Computed values

Within PET-OMat-S (machine-learned potential), a two-dimensional crystal of BAs (space group P63/mmc) (1 layer) (remark: doubtful: it includes the strain energy of another functional's geometry) is found to have a formation enthalpy of 0.37 eV atom⁻¹. Within DFT (r2SCAN), the point defect Nb_V in VMoC (space group Cm) (under +1% of biaxial strain in the (11-20) plane, 25% Nb) is found to have a density of states N(E) averaged over approximately E_F ± 0.4 eV of 0.475 states/eV per atom. ZrTiNbN3 (space group Imm2) was studied in SevenNet-0 (machine-learned potential) (remark: without LO-TO splitting), where its top zone-centre optical mode equals 462 cm^-1. PtNiGe2 (space group Pmc21) was studied in PET-OMat-S (machine-learned potential), where its atomic volume equals 15.2 Å³ per atom. A (010)-oriented surface of Li2ZnGeO4 (space group C2/m) (4.4 Å film) was studied in DFT-PBEsol, where its valence band maximum below the vacuum level equals 5.49 eV. A two-dimensional crystal of ordered In0.25Ga0.75Se (space group P21/m) (3 layers) was studied in PBE+D3(BJ) (remark: doubtful), where its valence band maximum below the vacuum level equals 5.32 eV. Within DFT-PBE, a (110)-oriented surface of Ti2ReRu (space group Fm-3m) (6.6 Å film) is found to have an average nearest-neighbor distance of 2.634 Å, a slab thickness d between the centres of the outermost atoms of 4.306 Å and a minimum distance between any two atoms of 2.612 Å. Within DFT-PBE, the point defect v_S^{0} in CaS (space group I4/mmm) (under -1.5% of biaxial strain in the (001) plane, 32-atom cell, Ca-rich) is found to have a defect formation enthalpy ΔH_f of 0.41 eV. Within DFT-PBE, a (10-10)-oriented surface of RbC8 (space group P6/mmm) (12.9 Å film) is found to have an electron work function of 2.84 eV. Within DFT-PBE, the (11-20) surface of MnVN2 (space group R-3m) (4.3 Å film) is found to have an average nearest-neighbor distance of 1.980 Å, a slab thickness d between the centres of the outermost atoms of 2.865 Å and a minimum distance between any two atoms of 1.908 Å. Within optB88-vdW, Cs2Pd3S4 (space group Fmmm) is found to have an atomic volume of 26.8 Å³ per atom. Experiment gives Cs2Pd3S4 (C2/m) a volume of 25.94 Å³/atom (diffraction). Within PET-OMAD-S (machine-learned potential), a neutral Ge-on-Si antisite (site 1 of 2) in Ge2Si3O10 (space group C2) (30-atom cell, from the pure elements) is found to have a defect formation enthalpy ΔH_f of 3.55 eV. Within DFT (r2SCAN), ordered Ta0.25Nb0.75N (space group C2) is found to have a ρ_calc of 9.860 g/cc, an average nearest-neighbor distance of 2.216 Å, an a of 4.108 Å, a b of 10.29 Å, a cell length c of 4.108 Å and a conventional-cell β of 90.04 °. Within hybrid DFT (HSE06), the point defect v_Sn^{0} in CsRbSnCl6 (space group F-43m) (36-atom cell) is found to have a calculated largest gap near E_F of 2.418 eV and a calculated energy of the lowest unoccupied state relative to the highest occupied state of 2.418 eV. Within DFT (LDA), the (010) surface of PtPdSe2S2 (space group P21/c) (5.6 Å film) is found to have a CBM depth below vacuum of 5.13 eV. Within PBE+D3(BJ), a (001)-oriented film of CuAl4 (about 12 Å thick ({311} on the underlying cubic axes), with In for the outermost Al) is found to have an electron work function of 3.93 eV. Within DFT-PBE, the point defect v_Cs^{0} in Cs2NbF6 (space group P-3m1) (27-atom cell) (remark: doubtful) is found to have a density of states N(E) averaged over approximately E_F ± 0.4 eV of 0.461 states/eV per atom. Within DFT (r2SCAN), SrSbP (space group P4/nmm) is found to have an a of 4.459 Å, a cell length c of 8.803 Å, a ρ_calc of 4.560 g/cc, an average nearest-neighbor distance of 2.655 Å and an average nearest-neighbor distance for phosphorus atoms of 2.464 Å. Within DFT-PBEsol, a (010)-oriented surface of SnGeSb2Te5 (space group Cm) (12.2 Å film) is found to have a surface energy γ of 0.22 J m-2. Within DFT-PBEsol, the (11-20) surface of ferroelectric LiNbO3 (space group R3c) (7.7 Å film) is found to have a valence band maximum below the vacuum level of 7.20 eV. Within HSE06@PBE, the point defect v_S^{0} (4-fold site) in Mo2SBr2 (space group Cmcm) (30-atom cell) is found to have a calculated largest gap near E_F of 1.801 eV and a calculated energy of the lowest unoccupied state relative to the highest occupied state of 1.801 eV. When Mo2SBr2 (Cmcm) is measured, the band gap is 1.64 eV (single crystal, 298 K, cleaved surface, p-type, scanning tunneling spectroscopy). Within r2SCAN+D3(BJ), the point defect Ge_Sb (site 3 of 3) in BiSb3SeTe5 (space group Cm) (1 in 9) is found to have an a of 7.311 Å, a b of 4.234 Å, a cell length c of 20.71 Å, an average distance from the impurity site to the 6 nearest atoms of 2.987 Å and a change in cell volume per atom of -1.492 %. A (100)-oriented surface of Ti2CSi (space group P21/m) (4.7 Å film) was studied in DFT-PBE, where its electron work function equals 4.35 eV. Within rSCAN, a (0001)-oriented surface of In (space group P63/mmc) (13.6 Å film) (remark: doubtful: it includes the strain energy of another functional's geometry) is found to have a surface energy γ of 0.36 J m-2. In the lab, In (I4/mmm) shows a mean surface energy of 0.63 J/m² (generally measured just below the melting point).